DFT results

cubic TbIrGa3 (Pm-3m)
functional: r2SCAN
mass density: 10.70 g/cm^3
energy relative to competing phases: 38 meV atom⁻¹
total DOS at the Fermi energy: 0.39 per eV per atom

monoclinic Cu6Sn5 (C2/c)
functional: r2SCAN
heat of formation: 0.02 eV/atom
experiment: formation enthalpy = -77.4 kJ/mol (η', 298 K)

TaW5 (Cmmm), (131) surface
functional: r2SCAN
specific surface energy: 3.46 J/m^2

LaGeBi (Cmcm)
functional: r2SCAN+rVV10
net magnetic moment μ: 0.00 μB/atom

monoclinic Lu2Hf2O7 (C2/m)
functional: r2SCAN
net magnetic moment μ: 0.00 μB/atom

cinnabar (HgS) (P3221), As on S's site
functional: the study of a defect (r2SCAN+rVV10, against HSE06's band edges)
ΔE_f of the defect at midgap under optimal growth conditions for its formation: 0.77 eV

Bi31FeO32Se16 (P4mm)
functional: r2SCAN
mass density: 9.31 g/cm^3
energy relative to competing phases: 19 meV atom⁻¹
E_coh per atom: 3.62 eV/atom

tetragonal Zr2TaSi2 (P4/mbm)
functional: r2SCAN
heat of formation: -0.88 eV/atom

monoclinic PtSO4 (C2/c), (100) surface
functional: r2SCAN
specific surface energy: 0.49 J/m^2

triclinic MoSi15(CN2)8N16 (P1)
functional: r2SCAN
heat of formation: -0.70 eV/atom

HfO2 (P42/nmc)
functional: r2SCAN+rVV10
shear modulus μ: 74 GPa
Young's modulus: 199 GPa
experiment: HfO2 (P21/c): shear modulus = 109.2 GPa (powder, sonic resonance at room temperature); HfO2 (phase not stated): Young's modulus = 220 GPa

rhombohedral Pr3Pt8Pb (R3m)
functional: r2SCAN
bulk modulus: 148 GPa

monoclinic Tl2Cu2Zr3S8 (C2/m)
functional: r2SCAN
V/N: 22.6 Å³/atom

tetragonal Zr4NbC4 (I4/m)
functional: PBEsol
net magnetic moment μ: 0.00 μB/atom

Y4InSe6 (Cmcm)
functional: r2SCAN+rVV10
net magnetic moment μ: 0.00 μB/atom

AgAlTeSe (I212121)
functional: r2SCAN
r2SCAN high-frequency relative permittivity: 6.89

cubic V8C7 (P4332), (100) surface
functional: PBEsol
specific surface energy: 2.05 J/m^2

BaSiO3 (P212121), interstitial Ag
functional: r2SCAN
E_bind (single Ag interstitial): -3.77 eV
relaxation volume of one Ag interstitial: 29.4 Å^3
change in the cell's net magnetic moment due to a single silver interstitial: 1 Bohr magnetons

Ir7Al (Fm-3m), (331) surface
functional: r2SCAN
specific surface energy: 2.74 J/m^2

Sr2MgTi3O9 (P4/mmm)
functional: r2SCAN+rVV10
energy separation to the next conduction band at the CBM: 0.03 eV
minimum splitting between the top two valence bands near the VBM: 0.00 eV
effective hole mass m_h* along the direction of smallest mass: 1.73 m_0
effective hole mass m_h* along the direction of largest mass: 2.03 m_0
energy separation between the VBM and the opposite-spin valence band edge: 0.00 eV
VB1–VB2 splitting at the VBM: 0.00 eV

monoclinic Li2NiMnTi2O8 (C2/m)
functional: r2SCAN+U
maximum atomic magnetic moment μ_max: 2.63 Bohr magnetons
volume magnetization μ_0M: 0.00 T
E(lowest non-FM order) − E(FM): -22 meV per magnetic atom

tetragonal Na2Zn2O3 (P43212)
functional: HSE06
V/N: 12.8 Å³/atom
experiment: Na2Zn2O3 (P21/c): volume = 12.91 Å³/atom (diffraction)

orthorhombic YNi4Pt (Cmmm)
functional: r2SCAN
maximum atomic magnetic moment μ_max: 0.58 Bohr magnetons
volume magnetization μ_0M: 0.25 T
magnitude of the spin polarization at the Fermi level: 49 %
E(lowest non-FM order) − E(FM): 24 meV per magnetic atom

orthorhombic Tl2Ag2GeTe4 (Ibam)
functional: r2SCAN+rVV10
mass density: 7.27 g/cm^3
energy relative to competing phases: 23 meV atom⁻¹
E_coh per atom: 2.94 eV/atom

rhombohedral CrB2 (R-3m), (01-12) surface
functional: r2SCAN
workfunction: 4.25 eV
experiment: CrB2 (P6/mmm): work function = 3.2 eV (298 K)

NbNiB3 (Cmcm)
functional: r2SCAN
remark: the magnetic order is undecided
maximum atomic magnetic moment μ_max: 0.14 Bohr magnetons
volume magnetization μ_0M: 0.05 T
magnitude of the spin polarization at the Fermi level: 50 %
E(lowest non-FM order) − E(FM): 3 meV per magnetic atom

orthorhombic Zr6C2O (Pnnm), (010) surface
functional: r2SCAN
specific surface energy: 2.26 J/m^2

Bi3ScTa12O36 (Cm), (010) surface
functional: r2SCAN
remark: perhaps lowered by a distortion
specific surface energy: 0.90 J/m^2

Y12Ni6Bi (Im-3), (110) surface
functional: r2SCAN
remark: on (110), C next to Y, H to Ni and Y
E_a(CH4* dissociation, r2SCAN): 0.75 eV
energy barrier for dissociating gaseous CH4 on the surface (r²SCAN): 0.56 eV
final-state energy for CH4 dissociation onto adjacent sites (r2SCAN): -1.30 eV
r²SCAN transition state energy for dissociative chemisorption of CH4: 0.56 eV

trigonal Bi4GeTe7 (P-3m1)
functional: the study of doping limits (r2SCAN+rVV10, against HSE06's band edges)
n-type doping limit (E_CBM − E_F): 0.524 eV
p-type dopability limit above the valence band edge: 0.37 eV

orthorhombic KAgIn (Cmcm)
functional: r2SCAN
bulk modulus: 28 GPa

monoclinic CuC6O4N6H4 (C2/m), (100) surface
functional: r2SCAN+rVV10
specific surface energy: 0.18 J/m^2